Computed values

## rhombohedral AlY3O6 (space group R3)
SevenNet-l3i5+D3(BJ) (machine-learned potential) results
C44: 69.43 GPa
ν (Hill average): 0.304
polycrystalline longitudinal elastic wave velocity v_l: 6.767 km s⁻¹
isotropic aggregate V_S: 3.589 km s⁻¹
θ_D from the mean sound velocity: 511.5 K

## rhombohedral LaCd2SbO6 (space group R-3)
MACE-MPA-0 (machine-learned potential) results
V/N: 14.6 Å3/atom

## monoclinic ZnGeN2 (space group P21/c), +1.5% biaxial strain in the (001) plane, other dimensions held
PBEsol results
E_strain: 5.274 meV per atom
average in-plane stress (tensile positive): 5.134 GPa

## α-Sn (space group Fd-3m)
HSEsol results
calculated bandgap: 0.00 eV
experiment: band gap = 0 eV (at an unstated temperature)

## SnPbSe2, sheet
PBE results
remark: doubtful
EA: 3.05 eV

## orthorhombic BeSiCO (space group Amm2)
PBEsol results
enthalpy of formation: -1.00 eV/atom

## Cu4OCl2 (space group I4/mmm), at 3 GPa
PBEsol results
V/N: 13.8 Å3/atom

## rhombohedral ordered Sn0.2Ge0.4Si0.4 (space group R3m), -1.2% biaxial strain in the (0001) plane
PBE results
lattice constant a: 4.024 Å
cell length c: 51.47 Å
mass density: 4.419 g/cm³
mean nearest-neighbor separation: 2.471 Å
distance from tin to the closest atom in its first coordination shell: 2.602 Å
longest Sn bond length in the first coordination shell: 2.744 Å